{"formula": "Mn-Fe-Ni compound Mn₂Fe₅Ni₃", "sg": "#10", "case": "neutral Ni-on-Mn antisite defect, 40-atom host supercell, chemical potentials taken from the elemental phases", "xc": "r²SCAN", "formation enthalpy [eV]": -0.62}
{"formula": "Ba-Zn-Al compound Ba₂ZnAl", "sg": "#160", "xc": "PET-MAD-S 1.6 (machine-learned potential)", "lowest ω_opt(Γ) (< 0 if imaginary) [1/cm]": 52.67}
{"formula": "V-Rh compound V₄Rh", "sg": "#12", "case": "(001) slab, 7.9 Å thick film", "xc": "rev-vdW-DF2", "D(E) averaged from about 0.2 eV below to about 0.2 eV above EF [states/eV per atom]": 1.168}
{"formula": "Pt-Ni compound Pt₄Ni₅", "sg": "#139", "case": "(100) slab, 7.8 Å thick film", "xc": "HSE", "remark": "doubtful: the cells may be in different spin or electronic states, so their differences needn't come from the stated change", "magnetic moment [μB/atom]": 0.77}
{"formula": "ordered Ba₀.₂Sr₀.₈O", "sg": "#12", "xc": "r²SCAN", "remark": "doubtful", "conduction-band effective mass [m_e]": 0.53}
{"formula": "yttrium iron silicide (YFe₆Si₆)", "sg": "#191", "case": "(101̄1) slab, 11.1 Å thick film", "xc": "GGA-PBEsol", "D(E) averaged from about 0.2 eV below to about 0.2 eV above EF [states/eV per atom]": 0.798, "spin polarization near the Fermi level [%]": -43.48, "largest atomic spin magnetic moment [Bohr magnetons]": 1.681}
{"formula": "hexagonal InGaO3", "sg": "P63/mmc", "case": "As substituting for Ga, 1 in 6", "expt.": "undoped InGaO3 (β-Ga2O3 type, C2/m): band gap = 3.3 eV (approximate)", "xc": "DFT-LDA", "computed max. energy gap near EF [eV]": 1.196, "computed energy separation between the highest filled and lowest empty states [eV]": 1.196}
{"formula": "scandium thallium sulfide (ScTl₅S₄)", "sg": "#12", "case": "atomically thin sheet, 2-layer slab", "xc": "TASK", "remark": "doubtful: the cells may differ in a second way, such as a distortion that only some of them made, so their differences needn't come from the stated change", "E_vac − E_VBM [eV]": 4.50}
{"formula": "zinc tantalum oxide (Zn₃Ta₂O₈)", "sg": "#15", "expt.": "band gap = 4.5 eV (powder, UV-Vis diffuse reflectance)", "xc": "HISS", "computed max. energy gap near EF [eV]": 6.332, "computed energy separation between the highest filled and lowest empty states [eV]": 6.332}
{"formula": "Sc-Ga compound Sc₃Ga", "case": "slab model of the (101̄0) surface, thickness ≈ 11 Å, Mg substituted for the outermost Sc", "xc": "r²SCAN", "work function [eV]": 3.45}
{"formula": "Nb-Mo-Pt-Cu compound NbMo₄Pt₂Cu", "sg": "#115", "case": "neutral Mo-on-Nb antisite defect, 32-atom host supercell, chemical potentials taken from the elemental phases", "xc": "r²SCAN", "formation enthalpy [eV]": 0.81}
{"formula": "Hg₂Cd₃S₄Se", "sg": "#119", "xc": "HSE", "heat of formation [eV/atom]": -0.58}